* copper germanium telluride [Cm], Si(Te) defect (next to 2 Cu and 2 Ge), 1/15 substitution: r²SCAN electronic density of states near the Fermi level (within about 0.4 eV) 0.256 states/eV per atom
* (11-20) Ga3Al2P3Sb2 surface [R3m], thickness t = 6.1 Å: r²SCAN electron affinity (EA) 4.84 eV
* RuPt [R-3m]: PET-OMat-S (machine-learned potential) V/N 14.6 A^3/atom
* alpha-NaHg: GGA-PBEsol V/N 24.6 A^3/atom; vs lab value: volume = 25.26 Å³/atom (diffraction)
* La2Ru3RhGe4 [P-4m2], neutral Ge vacancy (next to 1 Ge and 4 Ru), 30-atom cell, from the pure elements: PET-OMat-S (machine-learned potential) energy of formation 3.64 eV
* TiAl7 [P2/m], Zr(Ti) defect, 1/4 substitution: GGA-PBEsol ΔE_sub -0.08 eV
* (11-20) La4AuAg2Ga surface [R-3m], thickness t = 7.9 Å: HSE (remark: doubtful: it includes the strain energy of another functional's geometry) γ_surf 0.82 J m-2
* PbSnS2 [P3m1], neutral Pb vacancy, 36-atom cell: LDA electronic density of states near the Fermi level (within about 0.4 eV) 0.224 states/eV per atom
* (10-11) Ag2Cu5 surface [R-3m], thickness t = 11.5 Å: vdW-DF2 (remark: doubtful: it includes the strain energy of another functional's geometry) γ_surf 0.62 J m-2
* Ce2Fe2O3S2 [I4/mmm], (100) surface, 7.8 Å film: GGA-PBEsol spin polarization near EF -71.18 %, maximum spin magnetic moment on a single atom 2.796 μB
* Sn2Nb2O7 [C2/m], Ga substituting for Sn, 12.5% Ga: r²SCAN (remark: doubtful: it relaxed to a cell whose proportions differ from the given one's by over 8%) theoretical max. energy gap near EF 0.957 eV, theoretical energy of the lowest unoccupied state relative to the highest occupied state 0.957 eV; vs lab value: undoped Sn2Nb2O7 (pyrochlore, Fd-3m): band gap = 2.4 eV
* Zr5Pb3 [P63/mcm], neutral Pb-on-Zr antisite (5-fold site), 32-atom cell: r²SCAN electronic density of states near the Fermi level (within about 0.4 eV) 0.672 states/eV per atom